First-principles data

PBE predicts that InNa3O2 [Pmmm] has a cell volume per atom of 18.0 A^3/atom.

When KNbO3 (P4mm) is measured, the volume is 12.98 Å³/atom (diffraction). PBE gives rhombohedral KNbO3 [R3m] (started as Cc) a cell volume per atom of 13.4 A^3/atom.

revPBE predicts that ZrNF [F-43m] has a cell volume per atom of 12.0 A^3/atom.

LDA predicts that Ni<sub>3</sub>Pt<sub>3</sub>CoMn [#115] has a cell volume per atom of 12.1 A^3/atom.

In the lab, unstrained GaP (F-43m) shows a volume of 20.24 Å³/atom (diffraction). PBEsol gives wurtzite GaP [P63mc] (+1.5% biaxial strain in the (11-20) plane) a cell volume per atom of 20.5 A^3/atom.

optB88-vdW predicts that 2H-AuAlO2 [P63/mmc] has a cell volume per atom of 11.4 A^3/atom.

Experiment gives ScAs (Fm-3m) a volume of 20.39 Å³/atom (diffraction). SCAN predicts that rock-salt ScAs [Fm-3m] has a cell volume per atom of 20.4 A^3/atom.

SevenNet-0 (machine-learned potential) predicts that HfZrTaN3 [P3m1] has a cell volume per atom of 11.6 A^3/atom.

PBE predicts that NiPt<sub>2</sub>Ru [#123] has a cell volume per atom of 14.0 A^3/atom.

As measured, unstrained TiO2 (P42/mnm) has a volume of 10.41 Å³/atom (diffraction). PET-OMat-S (machine-learned potential) gives rutile (titanium(IV) oxide) (-2.4% [001] uniaxial strain) a cell volume per atom of 10.6 A^3/atom.

PBE+D3(BJ) predicts that MoWS<sub>2</sub>Te<sub>2</sub> [#187] (at a pressure of 6 GPa) has a cell volume per atom of 18.8 A^3/atom.

LDA gives Hg<sub>2</sub>CdMg<sub>2</sub>S<sub>5</sub> [#119] a cell volume per atom of 23.5 A^3/atom.

CHGNet 0.3.0 (machine-learned potential) gives Pb<sub>6</sub>S<sub>5</sub>Se [#164] (under biaxial strain of +1.5% in the (0001) plane) a cell volume per atom of 27.8 A^3/atom.

PBEsol gives Cd<sub>4</sub>CuAs<sub>3</sub> [#187] (at a pressure of 1.5 GPa) a cell volume per atom of 20.6 A^3/atom.

PET-OMAD-S (machine-learned potential) gives La2Lu2Ge3 [P-6m2] (at 1.5 GPa) a cell volume per atom of 29.6 A^3/atom.

When unstrained La (Fm-3m) is measured, the volume is 37.03 Å³/atom (diffraction). r²SCAN predicts that hcp lanthanum metal [#194] (under biaxial strain of +0.8% in the (0001) plane) has a cell volume per atom of 38.4 A^3/atom.

In experiments on FeSe (P4/nmm), the volume is 19.66 Å³/atom (295 K, diffraction). rev-vdW-DF2 gives FeSe (iron monoselenide) [#129] (remark: doubtful) a cell volume per atom of 18.2 A^3/atom.

SCAN gives TiTaC [#164] a cell volume per atom of 13.3 A^3/atom.

LDA predicts that AgIn [P-6m2] (+2% uniaxial strain along [11-20]) has a cell volume per atom of 19.5 A^3/atom.

As measured, Zn2SrSb2 (P-3m1) at ambient pressure has a volume of 27.06 Å³/atom (diffraction). PET-MAD-S 1.6 (machine-learned potential) predicts that Zn<sub>2</sub>SrSb<sub>2</sub> [#164] (at a pressure of 2 GPa) has a cell volume per atom of 26.1 A^3/atom.

PBE gives Zr<sub>3</sub>Si<sub>3</sub>N<sub>8</sub> [#166] a cell volume per atom of 11.1 A^3/atom.

r²SCAN predicts that Ca<sub>2</sub>KRbF<sub>6</sub> [#225] (+3% [001] uniaxial strain) has a cell volume per atom of 17.9 A^3/atom.

PET-MAD-S 1.6 (machine-learned potential) gives WTi [#65] a cell volume per atom of 16.1 A^3/atom.

PET-OMAD-S (machine-learned potential) gives AlB<sub>2</sub>N<sub>3</sub> [#8] (-1% [001] uniaxial strain) a cell volume per atom of 8.6 A^3/atom.

PET-OMAD-S (machine-learned potential) predicts that ordered Hg<sub>0.5</sub>Zn<sub>0.5</sub> [#187] has a cell volume per atom of 18.8 A^3/atom.

PBE+D3(BJ) predicts that MoTiS<sub>4</sub> [#187] (at a pressure of 0.5 GPa) has a cell volume per atom of 17.6 A^3/atom.

PBEsol predicts that NbCu<sub>4</sub>Li<sub>3</sub>O<sub>8</sub> [#12] has a cell volume per atom of 9.6 A^3/atom.

PBEsol gives FeBi<sub>2</sub>ScO<sub>6</sub> [#146] (under biaxial strain of -2.4% in the (0001) plane) a cell volume per atom of 12.6 A^3/atom.

PET-MAD-S 1.6 (machine-learned potential) gives NbTaK<sub>2</sub>O<sub>6</sub> [#123] (under biaxial strain of -0.5% in the (110) plane) a cell volume per atom of 12.7 A^3/atom.

When CsPbI3 (Pnma) at ambient pressure is measured, the volume is 44.51 Å³/atom (295 K, diffraction). PET-OMat-S (machine-learned potential) predicts that alpha-CsPbI3 [Pm-3m] (at 1 GPa) has a cell volume per atom of 49.5 A^3/atom.

In the lab, Zr (P63/mmc) shows a volume of 23.28 Å³/atom (diffraction). RPBE gives alpha-zirconium [#194] a cell volume per atom of 24.0 A^3/atom.

PET-OMAD-S (machine-learned potential) predicts that Mo<sub>2</sub>HfSrP<sub>6</sub> [#28] has a cell volume per atom of 17.2 A^3/atom.